r²SCAN+SOC run on HfZr3Nb4N4 in I4mm finished: formation energy = -1.3 eV/atom
optB86b-vdW run on orthorhombic PtSi in Pnma finished: density of states within about 0.2 eV of the Fermi level = 0.235 states/eV per atom
r²SCAN run on LiCaRuGa3 in R3m, -1.5% (0001) biaxial strain finished: lowest optical phonon at the zone centre (negative if imaginary) = 115.1 cm⁻¹
evGW0@r²SCAN run on Ga2S3 in Imm2, +1% biaxial strain parallel to (001), zero out-of-plane strain finished: calculated smallest direct gap = 3.325 eV; vs experimental value: unstrained Ga2S3 (Cc): band gap = 3.2 eV
r²SCAN run on LaAgOSe in P4/nmm, +2% axial strain in the [001] direction finished: lowest optical phonon at the zone centre (negative if imaginary) = 37.27 cm⁻¹, mean electronic relative permittivity = 6.686, long-wavelength refractive index (mean over directions) = 2.586
r²SCAN run on diamond-cubic Ge finished: volume = 23 Å³/atom; vs experimental value: volume = 22.64 Å³/atom (298 K, diffraction)
AM05 run on Ag5In in P-62m finished: lowest optical phonon at the zone centre (negative if imaginary) = 75.05 cm⁻¹
GGA-PBEsol run on Mg4ZnS3Se2 in R3m finished: volume = 23 Å³/atom
r²SCAN+SOC run on InGa3P2Sb2 in R3m, +4.5% shear deformation between [11-20] and [1-100] finished: energy relative to the unstrained cell = 5.783 meV/atom, shear stress = 1.517 GPa
r²SCAN+D3(BJ) run on Ca2SeF2 in I4/mmm finished: volume = 17 Å³/atom
PBEsol+DMFT run on V2ZnPd5 in I4/mmm finished: calculated band gap = 0.0 eV
GGA-PBEsol run on AlTlBi2 in I-42d finished: volume = 36 Å³/atom